YFe (space group P6₃/mmc, No. 194) by WC => formation energy from the elements 0.05 eV atom⁻¹
PuGa₃ (space group Pm3̄m, No. 221) by HSE03 (remark: doubtful: the result may have an error that comes from the set-up or the analysis) => largest atomic spin magnetic moment 5.147 Bohr magnetons
ordered InAs₀.₅Sb₀.₅ (space group P4/nmm, No. 129), initial space group Pmmn by HSE06 hybrid DFT (remark: doubtful: it includes the strain energy of another functional's geometry) => E − E(P4/nmm) -0.02 meV/atom
RhCu₇ (space group Fm3̄m, No. 225) by DFT-LDA => lowest optical phonon frequency at Γ (imaginary shown as negative) 111.3 cm-1
rock-salt ZnO (space group Fm-3m), -1.5% uniaxial strain along [001] by GGA-PBEsol => cell volume per atom 9.7 Å³ per atom; vs experiment: unstrained ZnO (P63mc): volume 11.80 Å³/atom (diffraction)
C₂₈H₁₅N₅ (space group P1̄, No. 2) by optB86b-vdW => density of electronic states g(E) within roughly 0.4 eV on either side of the Fermi level 0.104 states/eV per atom
Y₂Ru₃Cu (space group R3̄m, No. 166), biaxial ε∥ = +3.6%, (0001) plane by r2SCAN meta-GGA => density of electronic states g(E) within roughly 0.2 eV on either side of the Fermi level 1.133 states/eV per atom, E(ε) − E(0) 38.10 meV/atom, average in-plane stress (σxx + σyy)/2 (tensile > 0) 9.056 GPa
C₄H₃Cl₂NS (space group P2₁/c, No. 14), external pressure of 1.5 GPa by HSE06+D3(BJ) => electron band mass 1.48 m₀
TlNiAlF₆ (space group P312, No. 149), biaxial ε∥ = +2.4%, (0001) plane by r2SCAN meta-GGA => cell volume per atom 15.6 Å³ per atom
Nb₂Mo₃ (space group R3̄m, No. 166) by HSE03 => density of electronic states g(E) within roughly 0.2 eV on either side of the Fermi level 0.459 states/eV per atom
LaBiS (space group P4/nmm) by GGA-PBEsol => cell volume per atom 27.0 Å³ per atom
USbBi (space group P4/nmm), +2.4% biaxial strain in the (001) plane by GGA-PBEsol => density of electronic states g(E) within roughly 0.4 eV on either side of the Fermi level 2.342 states/eV per atom, largest atomic spin magnetic moment 2.050 Bohr magnetons, E(ε) − E(0) 17.64 meV/atom, average in-plane stress (σxx + σyy)/2 (tensile > 0) 3.965 GPa